Calculated properties

formula & symmetry & case & method & remark & result & experiment \\
\hline
LaGeTe3 & P-31m & - & rev-vdW-DF2 & - & mean electron mass 0.46 m_e & - \\
tetragonal SrTiO3 & I4/mcm & -1% biaxial strain in the (001) plane & rigid-ion Morse (force field) & doubtful & volume 12.0 Å³/atom & unstrained SrTiO3 (I4/mcm): volume 11.84 Å³/atom (diffraction) \\
FeSbSe & P2_1/c & +1.2% equibiaxial strain in (001) & r2SCAN meta-GGA & doubtful & mean electron mass 1.88 m_e & - \\
Ti6MnCo & Fmmm & - & DFT (PBEsol) & - & volume 14.5 Å³/atom & - \\
Ni7Ag4 & C2/m & - & DFT (PBEsol) & - & energy of formation 0.20 eV/atom & - \\
W3GaC2 & P6_3/mmc & P = 4 GPa & OFR2 & - & volume 12.1 Å³/atom & - \\
C18H14O2Se2 & P-1 & -1.5% equibiaxial strain in (001) & HSE06+D3 & - & calculated smallest direct gap 1.686 eV; energy relative to the unstrained cell 0.438 meV/atom; mean in-plane stress, positive in tension -0.238 GPa & - \\
Li2Sn2Se3 & C2/m & - & r2SCAN meta-GGA & - & bulk modulus 23 GPa & - \\